## monoclinic ordered In0.25Al0.75As0.25Sb0.75 in Cm, (010) surface plane, 6.5-Å-thick slab
HSE06 results
ionisation energy: 5.34 eV

## orthorhombic AlSiP3 in Pnma, (001) surface plane, 9.1-Å-thick slab
r2SCAN results
ionisation energy: 5.36 eV

## monoclinic SrFeO2Cl in C2/m, (100) surface plane, 9.5-Å-thick slab
HSE12s results
remark: not the ground state
ionisation energy: 7.07 eV

## orthorhombic KHg2AlS4 in I222, (010) surface plane, 11.2-Å-thick slab
r2SCAN results
ionisation energy: 6.50 eV

## orthorhombic CsBi2F7 in Cmmm, (100) surface plane, 3.6-Å-thick slab
PBEsol results
ionisation energy: 6.86 eV

## trigonal Mg2Ga2S2Se3 in P-3m1, 2D slab, 1 monolayer
HSE06+D3 results
ionisation energy: 5.38 eV

## Sb2Se3 in P21/c, sheet, 2 layers
rVV10 results
ionisation energy: 5.26 eV
experimental value: Sb2Se3 (orthorhombic, Pbnm setting, Pnma): ionisation energy 5.13 eV ((100) face, XPS valence band edge and secondary electron cut-off)

## hexagonal NaO (sodium peroxide) in P63/mmc, (11-20) surface plane, 3.7-Å-thick slab
HISS results
ionisation energy: 3.92 eV

## GaAl4As5 in I-4m2, (100) surface, 6.0 Å film
HSE06 results
ionisation energy: 5.76 eV

## hexagonal NaSrBi in P-62m, (10-10) surface plane, 21.6-Å-thick slab
PBEsol+D3(BJ) results
ionisation energy: 2.97 eV

## MgCdZn2O4 in I-4m2, (100) surface, 4.4 Å film
HSE06 results
ionisation energy: 5.36 eV

## Bi2STeI2 in Pm, sheet, 2 layers
r2SCAN+D3(BJ) results
remark: doubtful
ionisation energy: 6.36 eV

## RbMgCrF6 in P312, (11-20) surface, 7.8 Å film
PBEsol results
ionisation energy: 5.69 eV

## monoclinic HfVSnS6 in Cm, 2D slab, 1 monolayer
r2SCAN+rVV10 results
ionisation energy: 6.45 eV

## monoclinic Rb2ZnAsH in P21/m, (100) surface plane, 13.4-Å-thick slab
PBEsol results
ionisation energy: 2.39 eV

## monoclinic Cs2BaI4 in C2/m, (100) surface plane, 13.4-Å-thick slab
r2SCAN results
ionisation energy: 5.82 eV

## rhombohedral LiAuH2 in R-3m, (10-10) surface plane, 9.1-Å-thick slab
sX-LDA results
ionisation energy: 4.96 eV

## tetragonal Mn2GeSe4 in I-42m, (101) surface plane, 10.1-Å-thick slab
PBEsol results
remark: not the ground state
ionisation energy: 5.21 eV

## LaAuO in R-3m, (11-20) surface, 10.1 Å film
LDA results
ionisation energy: 4.08 eV

## monoclinic NdO2 (neodymium dioxide) in C2/m, (010) surface plane, 4.0-Å-thick slab
r2SCAN results
ionisation energy: 3.85 eV

## tetragonal LaRhGeO in P4/nmm, (100) surface plane, 8.2-Å-thick slab
HSE06 results
ionisation energy: 3.66 eV

## SrMg2Bi2 in C2/m, (110) surface, 9.0 Å film
WC results
ionisation energy: 4.39 eV

## monoclinic Sb6SSe3Te5 in Cm, 2D slab, 2L
r2SCAN+D3(BJ) results
remark: doubtful
ionisation energy: 4.97 eV

## tetragonal Rb4IrO4 in I4/m, (100) surface plane, 8.2-Å-thick slab
r2SCAN results
remark: not the ground state
ionisation energy: 1.50 eV

## orthorhombic YbCeSe3 in Cmcm, (110) surface plane, 3.8-Å-thick slab
HSE06 results
remark: doubtful: this k-mesh is coarse for a metal
ionisation energy: 5.47 eV

## monoclinic NaTaOCl4 in C2/m, 2D slab, 1 monolayer
rev-vdW-DF2 results
ionisation energy: 7.94 eV

## orthorhombic Cu2GeSe3 (copper germanium selenide) in Cmc21, (010) surface plane, 10.1-Å-thick slab
r2SCAN+D3(BJ)-ATM results
ionisation energy: 4.94 eV

## orthorhombic Ba2Si (dibarium silicide) in Pnma, (001) surface plane, 10.0-Å-thick slab
r2SCAN+D3(BJ) results
ionisation energy: 2.02 eV

## rhombohedral In5N2As2Sb in R3m, (11-20) surface plane, 4.0-Å-thick slab
r2SCAN results
ionisation energy: 5.30 eV

## Cs2TeCl4Br2 in I4/mmm, (100) surface, 15.1 Å film
v2-sregTM results
ionisation energy: 6.36 eV

## tetragonal Cu2AlBS4 in I-4, (100) surface plane, 7.6-Å-thick slab
HSE06 results
ionisation energy: 6.17 eV

## trigonal Pb2SnSSe2 in P-3m1, (11-20) surface plane, 8.5-Å-thick slab
LDA results
ionisation energy: 4.58 eV